| Formula | Space group | System | Method | Remark | Calculated band gap [eV] | measured |
|---|---|---|---|---|---|---|
| InGaAlSb3 | Imm2 | - | B3LYP | - | 1.18 | - |
| ZrO2 | P42/nmc | - | r²SCAN | - | 4.61 | band gap = 5.8 eV (tetragonal) |
| AgNi | P4/mmm | -2.4% uniaxial strain along [001] | GGA-PBEsol | - | 0.00 | - |
| MgAl | #10 | -0.5% [001] uniaxial strain | r²SCAN | - | 0.00 | unstrained MgAl (phase not stated): band gap = 0 eV (metallic, no gap) |
| HfWO5 | #6 | - | GGA-PBEsol | doubtful: the cell's symmetry or starting geometry may have kept it from a lower structure | 1.50 | - |
| MnFe2 | #164 | biaxially strained by +1.5% in the (10-10) plane | revTPSS | - | 0.00 | - |
| sodium chloride (NaCl) | - | under an applied pressure of 1 GPa | HSE06@PBE | - | 6.66 | NaCl (Fm-3m) at ambient pressure: band gap = 8.5 eV |
| ordered GeS1.5Se0.5 | - | two-dimensional (2D) nanosheet | HSE06@PBE | doubtful: the step to a band edge, which was taken from another method's bands, may not hold here | 0.83 | - |